Computed values

Pt(111) grown on PbBr2(001) was studied in r2SCAN+rVV10, where its shortest nearest-neighbour distance across the interface equals 2.57 Å and its interface dipole potential equals 0.983 eV.
Within r2SCAN+rVV10, Fm-3m SnF3(110) on F-43m InAs(110), fit 2 is found to have a work of interfacial separation of 0.347 J/m2, a shortest nearest-neighbour distance across the interface of 2.31 Å and an interface dipole potential of 0.161 eV.
FePt(001) grown on RuP2(101) was studied in r2SCAN+rVV10, where its shortest nearest-neighbour distance across the interface equals 2.28 Å and its interface dipole potential equals -0.226 eV.
Within r2SCAN+rVV10 with HSE06 band edges, Ca3SnO(110) contacted by Ca(110) (remark: this method failed a lab check: a barrier's change between two metals on one substrate) is found to have a Schottky barrier to the conduction band of 0.153 eV and a Schottky barrier to the valence band of 0.0880 eV.
Within r2SCAN+rVV10 with HSE06 band edges, BaZnOS(010) contacted by Mo(100) (remark: this method failed a lab check: a barrier's change between two metals on one substrate) is found to have a Schottky barrier to the conduction band of 0.552 eV and a Schottky barrier to the valence band of 2.83 eV.
In experiments on CoSi2 (Fm-3m), the volume is 12.87 Å³/atom (diffraction). CaF2-type CoSi2 was studied in r²SCAN, where its volume per atom equals 12.5 A^3/atom.
P4/nmm TaMoN(001) on P63/mmc MnTe(11-20) was studied in r2SCAN+rVV10 (remark: this method failed a lab check: work of separation), where its work of interfacial separation equals 0.869 J/m2.
Within r2SCAN+rVV10 with HSE06 band edges, cubic CdS(111)A grown on Li3As(0001) is found to have an E_v(CdS) - E_v(Li3As) of -1.73 eV and an E_c(CdS) - E_c(Li3As) of -0.702 eV.
Within r2SCAN+rVV10 with HSE06 band edges, a film of Ru(0001) on Pb-terminated PbTiO3(100) is found to have a Schottky barrier to the conduction band of 1.04 eV.
Within r2SCAN+rVV10, R-3m Y2C(0001) on P63/mcm Ti5Si3(0001) is found to have a work of interfacial separation of 2.54 J/m2, a shortest nearest-neighbour distance across the interface of 2.91 Å and a contact potential difference Φ(Y2C) − Φ(Ti5Si3) of -0.543 eV.
Ga2AsP(100) [zincblende (110)] grown on Cu2WS4(001), lattice match 2 was studied in r2SCAN+rVV10 with HSE06 band edges, where its E_v(Ga2AsP) - E_v(Cu2WS4) equals 1.36 eV and its E_c(Ga2AsP) - E_c(Cu2WS4) equals 0.814 eV.
Experimentally, Ni3Sn (P63/mmc) has a volume of 12.89 Å³/atom (diffraction). hexagonal Ni3Sn was studied in OFR2, where its volume per atom equals 12.4 A^3/atom.
Within r2SCAN+rVV10 with HSE06 band edges, WS2(0001) grown on GaSe(0001) [P63/mmc] is found to have an E_v(WS2) - E_v(GaSe) of -0.116 eV and an E_c(WS2) - E_c(GaSe) of -0.405 eV.
Within HSE06 + SOC, CdxZn1−xO (x = 0.25)/CdxZn1−xO (x = 0.0625), coherently strained to (0001)-oriented ZnO is found to have an E_c(Cd0.0625Zn0.9375O) - E_c(Cd0.25Zn0.75O) of 0.394 eV, a calculated band gap of Cd0.25Zn0.75O of 1.86 eV and a calculated band gap of Cd0.0625Zn0.9375O of 2.29 eV.
a film of Pd(111) on LaScO3(001) was studied in r2SCAN+rVV10, where its equilibrium interface separation d_eq equals 1.84 Å.
Within r2SCAN+rVV10, ZrSe2(0001) grown on Sr4As2O(001) is found to have a work of interfacial separation of 0.646 J/m2, a shortest nearest-neighbour distance across the interface of 3.16 Å and an interface dipole potential of 1.67 eV.
Within r2SCAN+rVV10 with HSE06 band edges, a MgBr2/HfNCl heterobilayer is found to have an E_c(MgBr2) - E_c(HfNCl) of 1.96 eV.
Within r2SCAN+rVV10, Pnma PdSi(011) on Pnma PdGe(011) is found to have a work of interfacial separation of 2.62 J/m2, a shortest nearest-neighbour distance across the interface of 2.46 Å and a contact potential difference Φ(PdSi) − Φ(PdGe) of 0.0442 eV.
Within r2SCAN+rVV10 with HSE06 band edges, ZnSe(111)A grown on rhombohedral InSe(0001) is found to have an E_v(ZnSe) - E_v(InSe) of 0.649 eV and an E_c(ZnSe) - E_c(InSe) of 1.87 eV.
Within r2SCAN+rVV10 with HSE06 band edges, cubic LaAlO3(100) contacted by ZrIr3(100), lattice match 3 (remark: this method failed a lab check: a barrier's change between two metals on one substrate) is found to have a Schottky barrier to the conduction band of 0.729 eV and a Schottky barrier to the valence band of 4.14 eV.
Within r2SCAN+rVV10, TiN(100) grown on ScPdSb(100) (remark: this method failed a lab check: work of separation) is found to have a work of interfacial separation of 1.08 J/m2.
Within r²SCAN, the CaSi/Ga2AsSb(001) interface is found to have an energy per unit interface area of -0.391 J/m2.
orthorhombic BaTiO3(100) grown on WSe2(0001), lattice match 2 was studied in r2SCAN+rVV10 with HSE06 band edges, where its E_v(BaTiO3) - E_v(WSe2) equals -2.09 eV and its E_c(BaTiO3) - E_c(WSe2) equals 0.0136 eV.
ZrH2(112) grown on ferroelectric orthorhombic ZrO2(100) was studied in r2SCAN+rVV10 (remark: this method failed a lab check: work of separation), where its work of interfacial separation equals 1.42 J/m2.